Computed values

Compound	Symmetry	Case	Theory	Remark	Theoretical band gap [eV]	measured
GeSSe	-	2D slab	DFT (PBE)	doubtful: the gap is so narrow that the bands may be crossed or inverted	0.11	-
SnBi2Te4	I-4m2	-1% uniaxial strain along [001]	HSEsol	-	0.00	-
Sc2InN3	C2/m	+1.5% uniaxial strain along [001], other dimensions held	DFT (PBEsol)	-	0.92	-
GeSiO4	I-4	+1.5% biaxial strain in the (110) plane	revPBE	-	4.49	-
SrPbPBr	-	sheet, on the lattice of SrPbPI	GLLB-SC	-	2.39	-
TiPtSe4	P-3m1	+1% biaxial strain in the (0001) plane	GFN1-xTB (tight binding)	doubtful: it relaxed to a cell whose proportions differ from the given one's by over 8%	0.00	-
Pb2SnTiO6	P4mm	+1% biaxial strain in the (001) plane	HSEsol	-	3.44	-
BaCaTi2O6	P4/mmm	-	LAK	-	2.36	-
T2-MgAl2C2	-	-1.6% biaxial strain in the (11-20) plane	HSE06 hybrid DFT	-	2.44	-
InScSTe2	-	2D slab, -2% biaxial strain in its plane	HSE06 hybrid DFT	-	0.62	-
Li9P2N	R-3m	+1.5% biaxial strain in the (10-10) plane	optB86b-vdW	-	0.99	-
SnSiO4	Cmmm	-	GW (G₀W₀@LDA)	-	4.28	-
chromous iodide (CrI2)	P21	-	SCAN	-	0.90	-
HfTi3O8	C222	+1.5% biaxial strain in the (100) plane	DFT (PBE)	-	2.28	-
SnOS	P213	-	DFT (PBEsol)	-	0.20	-
germanous oxide (GeO)	Cmc21	-	HSE06@PBE	-	2.75	-
Ba2TiSnO6	P4/mmm	-	GLLB-SC	-	4.62	-
ZnSb2TiS6	R3	-	DFT (PBEsol)	-	0.69	-
Ni3O4	Fd-3m	at 8 GPa	DFT (PBEsol)	-	0.00	-
SnSSe	Cm	-	PBE0	-	2.12	SnSSe (alloy, P-3m1): band gap 1.59 eV (nanostructure, diffuse reflectance)
AlBN2	P-6m2	-	r2SCAN+D3(BJ)	-	2.94	-
lithium-intercalated graphite (LiC6)	-	+3% biaxial strain in the (0001) plane	rSCAN	-	0.00	unstrained LiC6 (P6/mmm): band gap 0 eV (a metal, no gap)
Sn3SiO8	Immm	+0.75% biaxial strain in the (001) plane	revPBE	-	1.43	-
zinc-blende CdS	F-43m	+1.5% biaxial strain in the (110) plane, other dimensions held	GW (G₀W₀@PBE)	-	1.81	unstrained CdS (cubic, F-43m): band gap 2.41 eV